{"formula": "Co8Si3Ge", "sg": "Pm", "case": "spins ferromagnetic", "xc": "GGA-PBEsol", "volume [Å³/atom]": 10}
{"formula": "Ba2TiSnO6", "sg": "P4/mmm", "case": "-1% biaxial strain in the (110) plane", "xc": "GGA-PBEsol", "volume [Å³/atom]": 13}
{"formula": "zincblende cadmium telluride", "xc": "Stillinger-Weber (force field)", "volume [Å³/atom]": 34, "expt.": "volume 34.01 Å³/atom (diffraction)"}
{"formula": "CdZnSe₂", "sg": "#115", "xc": "CHGNet 0.3.0 (machine-learned potential)", "volume [Å³/atom]": 27}
{"formula": "CoNiGeSi", "sg": "P21", "xc": "SevenNet-0 (machine-learned potential)", "volume [Å³/atom]": 12}
{"formula": "Ge₂Ga₂Te₅", "sg": "#164", "xc": "LDA", "volume [Å³/atom]": 25}
{"formula": "RbGeBrI₂", "sg": "#8", "xc": "GGA-PBEsol", "volume [Å³/atom]": 39}
{"formula": "Ba₂HfZrO₆", "sg": "#123", "xc": "PBE+D3(BJ)-ATM", "volume [Å³/atom]": 15}
{"formula": "Ti2Mo3Ni", "sg": "Cm", "case": "at 3 GPa", "xc": "MACE-MPA-0 (machine-learned potential)", "volume [Å³/atom]": 15}
{"formula": "Cd₅Se₂Te₃", "sg": "#119", "case": "4 GPa", "xc": "GGA-PBE", "volume [Å³/atom]": 31}
{"formula": "W₂MoSi₆", "sg": "#21", "case": "biaxial ε∥ = +1.5%, (100) plane", "xc": "GGA-PBEsol", "volume [Å³/atom]": 14}
{"formula": "rocksalt rubidium chloride", "sg": "#225", "case": "3 GPa", "xc": "SCAN", "volume [Å³/atom]": 31, "expt.": "RbCl (Fm-3m) at ambient pressure: volume 35.63 Å³/atom (diffraction)"}
{"formula": "NaCl-type lithium iodide", "case": "2 GPa", "xc": "r2SCAN+SOC", "volume [Å³/atom]": 25, "expt.": "LiI (Fm-3m) at ambient pressure: volume 27.00 Å³/atom (diffraction)"}
{"formula": "wurtzite gallium arsenide", "xc": "Tersoff (force field)", "volume [Å³/atom]": 23, "expt.": "GaAs (F-43m): volume 22.59 Å³/atom (diffraction)"}
{"formula": "beta-germanium telluride", "xc": "LDA", "volume [Å³/atom]": 25, "expt.": "volume 27.16 Å³/atom (diffraction)"}
{"formula": "HfWRu₂", "sg": "#47", "xc": "WC", "volume [Å³/atom]": 16}
{"formula": "SrEu₂Cd₈Sn₃", "sg": "#58", "xc": "PBE+U", "volume [Å³/atom]": 27}
{"formula": "TaMoN₂", "sg": "#187", "xc": "PET-OMAD-S (machine-learned potential)", "volume [Å³/atom]": 10}
{"formula": "MoReS₃Se", "sg": "#25", "case": "uniaxially strained by -0.8% along [010]", "xc": "rev-vdW-DF2", "volume [Å³/atom]": 18}
{"formula": "BaPbNb₂O₆", "sg": "#99", "case": "biaxial ε∥ = +2%, (001) plane", "xc": "CHGNet 0.3.0 (machine-learned potential)", "volume [Å³/atom]": 15}
{"formula": "In₂GaAs₃", "sg": "#186", "case": "biaxial ε∥ = -0.5%, (0001) plane", "xc": "PET-MAD-S 1.6 (machine-learned potential)", "volume [Å³/atom]": 26}
{"formula": "FeNiB₂", "sg": "#119", "xc": "MACE-MPA-0 (machine-learned potential)", "volume [Å³/atom]": 8}
{"formula": "VMo₃P₄", "sg": "#25", "xc": "PET-OMat-S (machine-learned potential)", "volume [Å³/atom]": 14}
{"formula": "TiTa₂MoCo₈", "sg": "#156", "xc": "MACE-MPA-0 (machine-learned potential)", "volume [Å³/atom]": 13}
{"formula": "LiTaO3", "sg": "Cmcm", "xc": "GGA-PBEsol", "volume [Å³/atom]": 14, "expt.": "LiTaO3 (R3c): volume 10.57 Å³/atom (293 K, diffraction)"}
{"formula": "InAl3C3", "sg": "P-6m2", "case": "-0.5% uniaxial strain along [0001]", "xc": "PET-MAD-S 1.6 (machine-learned potential)", "volume [Å³/atom]": 14}
{"formula": "Cs₅RbBr₆", "sg": "#10", "xc": "GGA-PBE", "volume [Å³/atom]": 41}
{"formula": "Cd₂STe", "sg": "#59", "xc": "GGA-PBEsol", "volume [Å³/atom]": 23}
{"formula": "silicon carbide (SiC)", "sg": "#44", "xc": "GGA-PBEsol", "volume [Å³/atom]": 11, "expt.": "SiC (24-layer polytype, R3m): volume 10.37 Å³/atom (diffraction)"}
{"formula": "In4NAs3", "sg": "Pmm2", "case": "+2% biaxial strain in the (010) plane", "xc": "LDA", "volume [Å³/atom]": 24}
{"formula": "In₃GaS₆", "sg": "#146", "case": "biaxial ε∥ = +3%, (0001) plane", "xc": "GGA-PBEsol", "volume [Å³/atom]": 22}
{"formula": "RuCoNi2Si8", "sg": "P2/m", "case": "+2.4% biaxial strain in the (001) plane", "xc": "GGA-PBE", "volume [Å³/atom]": 14}